DFT results

When O6ScY3 [R3, rhombohedral] (+1.6% strain along the [0001] axis, no transverse cell relaxation) is calculated with hybrid DFT (HSE06), the mean nearest-neighbour distance is 2.174 Å, the minimum first-shell distance around Sc is 2.108 Å and the d_max from Sc to its first coordination shell is 2.206 Å.
When GaIn5N3Sb3 [Pmm2] is calculated with SevenNet-l3i5 (machine-learned potential) (remark: doubtful: it relaxed to a cell whose proportions differ from the given one's by over 8%), the volume per atom is 22.5 Å3/atom.
We ran r2SCAN+D4 on tetraphosphorus nonasulfide [P21/c, monoclinic] ([100] axis strained uniaxially by +1%) (remark: doubtful) and found that its directionally averaged hole effective mass (harmonic mean) is 3.536 m0.
We ran DFT (r2SCAN) on selenium [Pm-3m, cubic] and found that its volume per atom is 22.2 Å3/atom. In experiments on Se (P21/c), the volume is 30.28 Å³/atom (diffraction).
When CH4N2O [P21212, orthorhombic] (at 0.5 gigapascals) is calculated with HISS, the calculated band gap is 7.90 eV.
We ran DFT (PBEsol) on GaMnNbRu [F-43m, cubic] (ε_biax = -4.5% in the (001) plane, all other strains zero) and found that its magnetic moment per atom is 0.21 μB/atom.
We ran r2SCAN+rVV10 on Ge4SeTe3 [Pm, monoclinic] ([100] axis strained uniaxially by -0.8%) and found that its lattice parameter a is 4.281 Å, its b-axis length is 4.121 Å, its unit-cell parameter c is 11.93 Å, its mass per unit volume is 5.948 g/cm³, its mean nearest-neighbour distance is 2.737 Å and its minimum first-shell distance around Te is 2.796 Å.
We ran SevenNet-l3i5 (machine-learned potential) on CoNi3S2Se2 [Cmm2, orthorhombic] and found that its E_f is -0.37 eV per atom.
We ran hybrid DFT (HSE06) on AlNb2 [I4/mmm, tetragonal] and found that its near-Fermi-level density of states (DOS, window half-width ≈ 0.2 eV) is 0.859 states/eV per atom, its avg. Fermi velocity vF is 3.174 10⁵ m/s, its Hill-averaged shear modulus GH is 26.88 GPa, its Hill Young's modulus EH is 76.11 GPa, its C11 is 201.2 GPa and its C12 is 185.2 GPa.
When Si8Ge3C3Sn2 [Pm] is calculated with DFT (r2SCAN), the minimum first-shell distance around Sn is 2.205 Å and the d_max from Sn to its first coordination shell is 2.608 Å.
We ran DFT (r2SCAN) on CmSi2 [I41/amd] and found that its volume per atom is 19.5 Å3/atom.
When Mo6NbTaTi [P312, trigonal] ((0001)-plane biaxial strain: -0.75%) is calculated with MACE-MPA-0 (machine-learned potential), the E_strained − E_unstrained is 1.761 meV per atom and the average in-plane stress (tensile positive) is -2.315 GPa.
When AgCoTa [Cmcm, orthorhombic] is calculated with DFT (r2SCAN), the near-Fermi-level density of states (DOS, window half-width ≈ 0.2 eV) is 0.582 states/eV per atom.
When CoIrSc4 [P4/mmm, tetragonal] is calculated with DFT (PBEsol) (remark: doubtful), the near-Fermi-level density of states (DOS, window half-width ≈ 0.2 eV) is 0.857 states/eV per atom.
We ran HSE06+D3(BJ) on sulphur [C2/c, monoclinic] and found that its calculated band gap is 2.98 eV. As measured, S (Fddd) has a band gap of 2.6 eV (300 K).
When PdRu8 [I4/mmm, tetragonal] is calculated with GFN1-xTB (tight binding), the volume per atom is 14.3 Å3/atom.
When CsTlMnCl4Br2 [I-4m2] is calculated with hybrid DFT (HSE06), the volume per atom is 30.9 Å3/atom.
When marcasite rhodium pernitride ([010] axis strained uniaxially by +1.6%) is calculated with PET-OMat-S (machine-learned potential), the volume per atom is 9.4 Å3/atom.
We ran r2SCANh on Al2In2STe3 [P3m1, trigonal] ((0001)-plane biaxial strain: +1%) and found that its calculated band gap is 1.21 eV.
When Ge9Si2Sn [P-4m2, tetragonal] is calculated with PET-OMAD-S (machine-learned potential), the Hill-averaged shear modulus GH is 36.80 GPa, the Hill Young's modulus EH is 92.84 GPa, the C11 is 120.1 GPa, the C12 is 28.62 GPa, the C13 is 46.46 GPa and the C33 is 100.1 GPa.
When KLaS2 [R-3m] is calculated with TASK, the directionally averaged hole effective mass (harmonic mean) is 0.949 m0.
When Pb3STe3Zn [R3m, rhombohedral] is calculated with DFT (PBEsol), the photon energy at which the absorption coefficient reaches 10 μm⁻¹ is 1.609 eV, the 589 nm reflectivity is 37.25 %, the refractive index at 589 nm is 3.841, the optical constant k at λ = 589 nm is 1.024, the refractive index at 193 nm is 0.992 and the optical constant k at λ = 193 nm is 1.808.
When HfGeO4 [Cmmm] is calculated with MACE-MPA-0 (machine-learned potential), the E_f is -2.68 eV per atom.
We ran HLE17 on GdRbS2 [P63/mmc, hexagonal] and found that its maximum local spin moment is 6.588 μ_B.